{"compound": "ordered Sn0.5Ge0.5O2", "space_group": "Cmmm", "system": "(010) surface, slab thickness = 9.8 Å", "method": "rigid-ion Morse (force field)", "surface energy [J/m²]": 1.95}
{"compound": "ZrSiC2", "space_group": "P3m1", "system": "Nb substituting for Zr (site 1 of 3), 16.7% Nb", "method": "PBEsol", "remark": "doubtful: the moment doesn't fit the electron count, so bands are partly filled on this k-mesh", "theoretical gap between filled and empty levels [eV]": 0.000}
{"compound": "ordered W0.75Mo0.25B2", "space_group": "P3m1", "method": "revTPSS", "formation energy [eV per atom]": -0.41}
{"compound": "InAl5N6", "space_group": "Cm", "method": "PBEsol", "volume [Å³ per atom]": 11.2}
{"compound": "ordered W0.5Mo0.5Al5", "space_group": "P312", "system": "neutral point defect V_Al (site 2 of 5), vs. pure elements, 36 atoms/cell", "method": "PBEsol", "formation energy [eV]": 1.98}
{"compound": "VReSi4", "space_group": "C2/m", "method": "PET-OMat-S (machine-learned potential)", "lowest optical phonon at the zone centre (negative if imaginary) [cm⁻¹]": 172.7}
{"compound": "MgCd2ZnS2O2", "space_group": "Amm2", "system": "neutral point defect Zn_i, periodic cell with 32 atoms", "method": "HSE06+D3(BJ)", "theoretical widest gap near the Fermi level [eV]": 1.274, "theoretical gap between filled and empty levels [eV]": 0.526}
{"compound": "B2AlAsSb2", "space_group": "P3m1", "system": "(11-20) surface, slab thickness = 3.8 Å", "method": "HSE06+D3(BJ)", "theoretical band gap [eV]": 1.81}
{"compound": "HfZrTi2O8", "space_group": "I-4", "method": "PBEsol", "mean electronic relative permittivity": 5.977, "long-wavelength refractive index (mean over directions)": 2.445, "birefringence (extraordinary less ordinary index)": -0.195}
{"compound": "Hf2ZrTiS8", "space_group": "P2/m", "system": "neutral point defect V_S (next to 2 Hf and 1 Zr), vs. pure elements, 24 atoms/cell", "method": "vdW-DF2", "remark": "doubtful: it includes the strain energy of another functional's geometry", "formation energy [eV]": 3.74}
{"compound": "Sn2CGe", "space_group": "R3m", "system": "point defect P_Ge, with 25% phosphorus", "method": "LDA", "density of states within about 0.4 eV of the Fermi level [states/eV per atom]": 0.197}
{"compound": "TaMoSe3Te", "space_group": "P3m1", "system": "point defect Sb_Te, site fraction 1/4", "method": "PBE", "remark": "doubtful: it includes the strain energy of another functional's geometry", "substitution energy [eV]": 0.66}
{"compound": "Co3Ni3P2As4", "space_group": "Cm", "system": "neutral point defect Ni_As (site 3 of 4), periodic cell with 24 atoms", "method": "PBE", "density of states within about 0.4 eV of the Fermi level [states/eV per atom]": 0.587}
{"compound": "TiHf2NbO8", "space_group": "C2/m", "method": "MACE-MPA-0 (machine-learned potential)", "formation energy [eV per atom]": -3.28}
{"compound": "ordered InTe0.75S0.25", "system": "2D slab", "method": "MACE-MPA-0 (machine-learned potential)", "energy of mixing from InS and InTe as such sheets [meV/atom]": 14.91}
{"compound": "Na4ZrCO6", "space_group": "C2", "method": "PBE", "lattice constant a [Å]": 11.17, "lattice constant b [Å]": 6.027, "lattice constant c [Å]": 6.313, "density [g/cm³]": 2.721, "mean distance to the nearest neighbour [Å]": 1.832, "β of the conventional cell [°]": 123.2}
{"compound": "Ge2N2O", "space_group": "Cmc21", "method": "LDA", "theoretical band gap [eV]": 2.97}
{"compound": "CdSnTe3", "space_group": "R3m", "system": "(11-20) surface, 4.4 Å film", "method": "PBE", "ionization energy [eV]": 5.03}
{"compound": "wurtzite indium antimonide", "system": "(11-20) surface, slab thickness = 4.6 Å", "method": "PBEsol", "electron affinity [eV]": 3.70, "experimental value": "InSb (cubic, F-43m): electron affinity = 4.59 eV"}
{"compound": "In2AlGa2As5", "space_group": "P1", "method": "LDA", "hole mass (harmonic mean over directions) [m_e]": 0.072, "energy of mixing from In2Ga3As5 and In2Al3As5 in the C2 structure [meV/atom]": 1.215}
{"compound": "GeSc2SeTe3", "space_group": "Imm2", "system": "(010) surface, slab thickness = 11.6 Å", "method": "r2SCAN", "ionization energy [eV]": 4.71}
{"compound": "Fe2AlB2 MAB phase", "system": "point defect C_B, with 25% carbon", "method": "PBEsol", "remark": "doubtful: the average over energy may be far from the value at the Fermi level itself, and can even change the other way", "density of states within about 0.4 eV of the Fermi level [states/eV per atom]": 0.468}
{"compound": "CdHgZnSe3", "space_group": "P3m1", "method": "PBE", "volume [Å³ per atom]": 28.0}
{"compound": "vacancy-ordered double perovskite cesium hexachlorostannate", "system": "(111) surface, slab thickness = 6.0 Å", "method": "r2SCAN", "surface energy [J/m²]": 0.09}
{"compound": "MgZn2O3", "space_group": "P31m", "system": "neutral point defect Mg_Zn (site 2 of 2), vs. pure elements, 36 atoms/cell", "method": "PBEsol", "formation energy [eV]": -2.43}
{"compound": "ordered Sn0.5Ge0.5", "space_group": "Imm2", "system": "(010) surface, 19.7-Å-thick slab passivated with hydrogen", "method": "PBE", "remark": "doubtful", "work function [eV]": 4.37}
{"compound": "Cd2ZnS2Se", "space_group": "I-4m2", "system": "(100) surface, slab thickness = 4.1 Å", "method": "PBEsol", "ionization energy [eV]": 5.65}
{"compound": "4H-SiC", "space_group": "P63mc", "method": "PW91", "theoretical band gap [eV]": 2.26, "experimental value": "band gap = 3.26 eV (4H polytype)"}
{"compound": "CdInAlO4", "space_group": "R3m", "method": "HSE06", "theoretical band gap [eV]": 2.40}
{"compound": "MnFe2Ni3", "space_group": "P2/m", "system": "(001) surface, slab thickness = 18.2 Å", "method": "PBE", "density of states within about 0.2 eV of the Fermi level [states/eV per atom]": 0.893, "spin polarisation near the Fermi level [%]": -10.11, "largest spin moment on one atom [μB]": 2.898}
{"compound": "Mo2S3Te", "space_group": "P21/m", "system": "sheet, 2 layers", "method": "PET-MAD-S 1.6+D3(BJ) (machine-learned potential)", "cleavage energy [J/m²]": 0.49}
{"compound": "TiSnO4", "space_group": "I-4m2", "method": "r2SCAN", "bulk modulus [GPa]": 187}